Benchmark for Au3Li (Pm-3m)

Lattice constant a
- calculated, PBEsol: 3.982 Å
- calculated, PBE: 4.077 Å
- calculated, r²SCAN: 4.024 Å
- experiment: 3.973 Å (diffraction)

Volume
- calculated, PBE: 16.74 Å³/atom
- calculated, MACE-MPA-0 (machine-learned potential): 16.95 Å³/atom
- calculated, r²SCAN: 16.29 Å³/atom
- calculated, optB88-vdW: 16.92 Å³/atom
- calculated, RPBE: 17.47 Å³/atom
- calculated, PET-OMAD-S (machine-learned potential): 15.77 Å³/atom
- calculated, PET-OMat-S (machine-learned potential): 16.7 Å³/atom
- calculated, LDA: 15.43 Å³/atom
- calculated, WC: 16.01 Å³/atom
- calculated, SCAN: 15.71 Å³/atom
- calculated, PBEsol: 15.8 Å³/atom
- calculated, HSE06: 16.38 Å³/atom
- calculated, SevenNet-l3i5 (machine-learned potential): 16.91 Å³/atom
- calculated, LAK: 17.97 Å³/atom
- experiment: 15.68 Å³/atom (diffraction)